WZ indium monophosphide, shear strain of +1.5% between the [11-20] and [0001] directions / GFN1-xTB (tight binding) (remark: without LO-TO splitting) / maximum zone-center phonon frequency (no LO-TO splitting): 336 cm^-1 [experiment: unstrained InP (zinc blende, F-43m): highest zone-centre phonon = 305 cm⁻¹ (single crystal, 300 K, Raman scattering)]
ordered RhCd0.5Zn1.5 (Cmmm) / MS0 / calculated band-gap energy: 0.0 eV
BeCaSSe (P3m1) / MACE-MPA-0 (machine-learned potential) / volume per atom: 24 Å³/atom
ZrTi2CuO (I4/mcm) / LDA (remark: doubtful: it includes the strain energy of another functional's geometry) / ΔHf: -1.3 eV per atom
InSi2 (R-3m) / PBEsol / bulk modulus: 58 GPa
ordered GeS0.8Se0.2 (R-3m) / HISS+SOC / volume per atom: 20 Å³/atom
NbMnRuIr (F-43m) / PET-OMat-S (machine-learned potential) / vL (polycrystal): 5.448 km/s / vt (polycrystal): 2.726 km/s / Debye temperature from elastic wave velocities: 367.0 K
Ti2Au2CuZnAl2 (P-4m2), in the unit cell of Sc2Au2CuZnAl2 / WC / calculated band-gap energy: 0.0 eV
beta-trilithium antimonide, shear strain of +3.6% between the [110] and [001] directions / PBEsol / elastic strain energy: 3.478 meV atom⁻¹ / shear stress: 1.813 GPa
CsRbV2N4 (F-43m), +2% axial strain along [110] at fixed cross-section / DD-RSH-CAM / calculated band-gap energy: 1.3 eV
Hf3Rh6ZnGa2 (Immm) / PBEsol / ΔHf: -0.9 eV per atom
Cu2InGaSe2Te2 (C2) / TM (remark: doubtful: it includes the strain energy of another functional's geometry) / ΔHf: -0.3 eV per atom
ordered HgSe0.5Te0.5 (R3m) / PET-MAD-S 1.6 (machine-learned potential) (remark: without LO-TO splitting) / maximum zone-center phonon frequency (no LO-TO splitting): 170 cm^-1
Mg2C (Fm-3m), +3% biaxial strain in the (001) plane, other dimensions held / PBEsol (remark: doubtful) / static k value: 20
In2B2PSbAs2 (Pm) / PBEsol / bulk modulus: 75 GPa
CaHfNbIr2 (I-4m2) / vdW-DF-C09 / ΔHf: -0.6 eV per atom
Mg6SeO5 (P31m) / HSE06 / calculated band-gap energy: 4.2 eV
Ca2OTe (I-42d), in the unit cell of Cd2OTe / PBEsol (remark: without LO-TO splitting) / maximum zone-center phonon frequency (no LO-TO splitting): 512 cm^-1
Ti2NbAl5 (I4/mmm) / r2SCAN / bulk modulus: 128 GPa
CaRhCl6 (R-3m) / MS0 / ΔHf: -1.2 eV per atom
Al4N3P (P3m1) / PBEsol / elastic modulus C33: 275.2 GPa / elastic modulus C44: 63.26 GPa / ν_VRH: 0.294 / empirically predicted hardness HV: 10.85 GPa / vL (polycrystal): 9.051 km/s / vt (polycrystal): 4.886 km/s
InGaAlSb3 (P3m1) / N12 / ΔHf: 0.0 eV per atom
ordered Mo0.75W0.25O3 (Cm), biaxial ε∥ = +1.2%, (001) plane / r2SCAN (remark: without LO-TO splitting) / maximum zone-center phonon frequency (no LO-TO splitting): 1021 cm^-1
Nb2WSi6 (C222), on the lattice of V2WSi6 / PBEsol / near-Fermi-level density of states (DOS, window half-width ≈ 0.2 eV): 0.325 states/eV per atom
CuAg3Ge2S4Te2 (P1) / r2SCAN / CBM effective mass: 0.10 m_0
Sr2SF2 (I4/mmm) / PBEsol (remark: doubtful) / hole conductivity effective mass (directional harmonic mean): 1.026 m_0
Cu2SiO3 (Imm2) / MS2 / near-Fermi-level density of states (DOS, window half-width ≈ 0.2 eV): 0.300 states/eV per atom
CrB-type YGe / mBEEF / near-Fermi-level density of states (DOS, window half-width ≈ 0.2 eV): 0.482 states/eV per atom / average electron speed at the Fermi level: 4.760 10⁵ m/s
NbMoPd (P4/nmm), +1% biaxial strain in the (001) plane / HSE06 / volume per atom: 16 Å³/atom
AgCuF6 (R-3) / r2SCAN (remark: doubtful) / minimum optical phonon frequency ω_min at the Γ point (imaginary modes negative): 132.6 cm^-1
platinum ditelluride (Fd-3m) / HSE12 / calculated band-gap energy: 0.4 eV [experiment: PtTe2 (layered 1T, P-3m1): band gap = 0.5 eV (monolayer, scanning tunneling spectroscopy)]
scheelite-type barium tungsten oxide (I41/a) / HSE06 / unit cell dimension a: 5.655 Å / c: 12.73 Å / density: 6.283 g/cm3 / nearest-neighbor distance averaged over all atoms: 1.940 Å / average distance between Ba and its 8 nearest neighbours: 2.782 Å [experiment: a = 5.629, c = 12.728 Å (polycrystal, 97% dense, X-ray diffraction at room temperature), density = 6.35 g/cm³ (tetragonal)]